Computed values

tetragonal (P42/nmc) ZrO2 with Y on 12.5% of the cation sites and compensating vacancies on 3.12% of the O sites, stress-free, one quasi-random Zr28Y4O62 cell
functional: HSE06
remark: not checked against measurements
calculated energy band gap (counting any defect levels): 5.59 eV

polar orthorhombic (Pca21) HfO2 with Al on 12.5% of the cation sites, Ge on 6.25% of the cation sites and compensating vacancies on 3.12% of the O sites, stress-free, one quasi-random Hf26Al4Ge2O62 cell
functional: r²SCAN
remark: not checked against measurements; the polar phase is strongly distorted
calculated energy band gap (counting any defect levels): 4.28 eV

t-phase (P42/nmc) ZrO2 with 12.5% Ce substitution on the cation sublattice in a clustered, adjacent-site configuration, no external stress, supercell composition Zr28Ce4O64
functional: HSE06
remark: not checked against measurements
calculated energy band gap (counting any defect levels): 4.23 eV

NbI4 (Cmc21)
functional: rev-vdW-DF2
remark: on a k-mesh that can miss the band edges
calculated energy band gap: 0.43 eV

ZrO2 in the polar orthorhombic Pca2_1 phase, (011)-oriented film, -3% biaxial strain
functional: HSE06 on r2SCAN+rVV10 geometries
remark: not checked against measurements
calculated energy band gap: 5.56 eV

V,N-codoped monoclinic Hf0.5Zr0.5O2 (P21/c) with V on 12.5% of cation sites and N on 6.25% of anion sites, no applied stress, one SQS realization with cell contents Hf14Zr14V4O60N4
functional: PBEsol
remark: not checked against measurements
calculated energy band gap (counting any defect levels): 1.96 eV

PbHfO3 (R3c)
functional: HSE06 on r2SCAN+rVV10 geometries
calculated energy band gap: 4.04 eV
lab value: PbHfO3 (perovskite, Pbam): band gap = 3.4 eV (optical measurement)

zinc- and niobium-codoped wurtzite GaN, with 33.3% and 16.7% of cation sites occupied, respectively, no applied stress, one SQS realization with cell contents Ga24Zn16Nb8N48
functional: HSE06 on r2SCAN+rVV10 geometries
remark: this method missed its lab check
calculated energy band gap (counting any defect levels): 1.79 eV

vacancy-compensated Pbcn-HfO2 containing 6.25 at.% Gd and 3.12 at.% Ce on a cation basis with 1.56% of its O sites empty, no applied stress, one SQS realization with cell contents Hf29Gd2CeO63
functional: HSE06 on r2SCAN+rVV10 geometries
remark: not checked against measurements; 4f levels left out
calculated energy band gap (counting any defect levels): 4.02 eV

antipolar orthorhombic (Pbca) ZrO2 with Zn on 3.12% of the cation sites and compensating vacancies on 1.56% of the O sites, stress-free, one quasi-random Zr31ZnO63 cell
functional: r²SCAN
remark: not checked against measurements
calculated energy band gap (counting any defect levels): 4.02 eV

ZrO2, tetragonal, S.G. P42/nmc, 12.5% of cation sites occupied by Ti, coherent with the (001) plane of the polar phase at 0% biaxial strain, in its own most stable orientation, one SQS supercell (Zr28Ti4O64)
functional: r2SCAN+rVV10
remark: not checked against measurements; the tetragonal cell is distorted, and is tetragonal only on average
calculated energy band gap (counting any defect levels): 3.61 eV

HfO2:Ti (3.12 cat%) in the monoclinic P21/c phase, no applied stress, one SQS realization with cell contents Hf31TiO64
functional: PBEsol
remark: not checked against measurements
calculated energy band gap (counting any defect levels): 2.97 eV

polar orthorhombic (Pca21) Hf0.5Zr0.5O2 with Y on 3.12% of the cation sites, Ga on 3.12% of the cation sites and compensating vacancies on 1.56% of the O sites, stress-free, one quasi-random Hf15Zr15YGaO63 cell, uniform polarization reversal through the tetragonal structure
functional: HSE06 on r2SCAN+rVV10 geometries
calculated energy band gap (at the transition state): 5.31 eV

Ge-substituted rutile TiO2 (1 Ge_Ti per 8-f.u. cell), C2/m, cell relaxed at zero pressure
functional: HSE06 on r2SCAN+rVV10 geometries
remark: not checked against measurements
calculated energy band gap: 3.46 eV

tetragonal (P42/nmc) ZrO2 with Lu on 6.25% of the cation sites and compensating vacancies on 1.56% of the O sites, clamped to the polar phase's (111) plane at +2% biaxial strain, in its own lowest orientation, one quasi-random Zr30Lu2O63 cell
functional: PBEsol
remark: not checked against measurements; the tetragonal cell is distorted, and is tetragonal only on average
calculated energy band gap (counting any defect levels): 3.96 eV

anatase-structured TiO2–HfO2 ordered as a (001) superlattice, 3 cation planes alternating with 1, C2 cell under zero external stress
functional: DD-PBE0 on r2SCAN+rVV10 geometries
remark: not checked against measurements; its symmetry isn't settled
calculated energy band gap: 3.69 eV

(Y + F)-doped rutile TiO2 (16-f.u. cell, 1 Ti replaced with Y, 1 O replaced with F), lowest-energy arrangement identified, zero stress, space group Cm (No. 8)
functional: r2SCAN+rVV10
remark: not checked against measurements; the rutile cell can't hold a distortion that may lower it
calculated energy band gap: 2.30 eV

R-type (parallel) bilayer InSe with the stacking sequence AbbA BccB, under +1% biaxial strain, stacking listed bottom to top, anions in uppercase
functional: rev-vdW-DF2
remark: not checked against measurements
calculated energy band gap: 0.80 eV

zinc blende Al0.75Sc0.25N with Zn on 2.08% of the cation sites and O on 2.08% of the anion sites, stress-free, one quasi-random Al35Sc12ZnN47O cell
functional: r²SCAN
remark: the same calculation in HSE06 missed its lab check
calculated energy band gap (counting any defect levels): 3.19 eV

calcium- and hafnium-codoped wurtzite GaN, with 4.17% and 4.17% of cation sites occupied, respectively, zero external stress, single Ga44Ca2Hf2N48 SQS cell, concerted ferroelectric switching via layered hexagonal geometry
functional: HSE06 on r2SCAN+rVV10 geometries
calculated energy band gap (at the transition state): 2.61 eV

tetragonal (P42/nmc) Hf0.5Zr0.5O2 with Mn on 3.12% of the cation sites and compensating vacancies on 1.56% of the O sites, stress-free, one quasi-random Zr16Hf15MnO63 cell
functional: PBEsol
remark: not checked against measurements
calculated energy band gap (counting any defect levels): 2.02 eV

monoclinic (P21/c) HfO2 with Y on 12.5% of the cation sites and compensating vacancies on 3.12% of the O sites, with the dopants clustered on neighbouring sites, no external stress, supercell composition Hf28Y4O62
functional: HSE06
remark: not checked against measurements
calculated energy band gap (counting any defect levels): 5.34 eV

polar orthorhombic (Pca21) HfO2 with Mg on 3.12% of the cation sites and compensating vacancies on 1.56% of the O sites, (111) film at +2% biaxial strain, one quasi-random Hf31MgO63 cell
functional: HSE06 on r2SCAN+rVV10 geometries
remark: not checked against measurements
calculated energy band gap (counting any defect levels): 5.37 eV

180° domain boundary on (21-30) in wurtzite ZnO, IDB* wall with one kink per 2.5 unit cells, moving by kink propagation, +2% biaxial strain in the basal plane
functional: r2SCAN+rVV10
remark: not checked against measurements; small changes of the gap are unreliable
calculated energy band gap (of a single domain, on the supercell's k-mesh): 1.23 eV
calculated energy band gap (with the walls, on the supercell's k-mesh): 1.22 eV
ΔEv (relative to single domain): 0.02 eV
conduction band minimum relative to that of a single domain: 0.02 eV

TiO2 (anatase, 16 f.u.) with Mg on 1 of the Ti sites and 2 H in interstitial positions, space group P1, fully optimized lattice, most stable atomic arrangement found
functional: DD-PBE0 on r2SCAN+rVV10 geometries
remark: not checked against measurements
calculated energy band gap: 3.58 eV

layered hexagonal GaN alloyed with Mg and Nb (16.7% and 8.33% of the cation sublattice, respectively), flat layers imposed, no applied stress, one SQS realization with cell contents Ga36Mg8Nb4N48
functional: LDA
remark: the same calculation in HSE06 missed its lab check
calculated energy band gap (counting any defect levels): 0.87 eV

polar orthorhombic (Pca21) HfO2 with Ba on 3.12% of the cation sites and compensating vacancies on 1.56% of the O sites, (001)-oriented film at -1% epitaxial strain, biaxial, one Hf31BaO63 special quasirandom structure, uniform switching in which polar layers become spacers and vice versa
functional: HSE06 on r2SCAN+rVV10 geometries
calculated energy band gap (at the transition state): 5.77 eV

Ga-substituted Al0.67Sc0.33N in the layered hexagonal phase, kept flat, with Ga at 16.7% cation-site occupancy, no applied stress, one SQS realization with cell contents Al24Sc16Ga8N48
functional: r2SCAN+rVV10
remark: the same calculation in HSE06 missed its lab check
calculated energy band gap (counting any defect levels): 2.02 eV

polar orthorhombic (Pca21) HfO2 with La on 12.5% of the cation sites and Mo on 6.25% of the cation sites, stress-free, one quasi-random Hf26La4Mo2O64 cell, uniform polarization reversal with the polar and spacer layers swapping roles
functional: HSE06 on r2SCAN+rVV10 geometries
calculated energy band gap (at the transition state): 3.34 eV

antipolar HfO2 (orthorhombic, Pbca, No. 61) with cation-site occupancies of 12.5% La and 6.25% Ti and a compensating O-site vacancy fraction of 3.12%, no applied stress, one SQS realization with cell contents Hf26La4Ti2O62
functional: HSE06 on r2SCAN+rVV10 geometries
remark: not checked against measurements
calculated energy band gap (counting any defect levels): 4.84 eV

rock-salt polymorph of MgO, pseudomorphic (111) layer, equibiaxial strain -1%, crystal symmetry R-3m
functional: HSE06 on r2SCAN+rVV10 geometries
remark: not checked against measurements
calculated energy band gap: 6.81 eV

Pca2₁ HfO2 with 3.12% Al on cation sites and 1.56% F on anion sites, no applied stress, one SQS realization with cell contents Hf31AlO63F
functional: r2SCAN+rVV10
remark: not checked against measurements
calculated energy band gap (counting any defect levels): 4.96 eV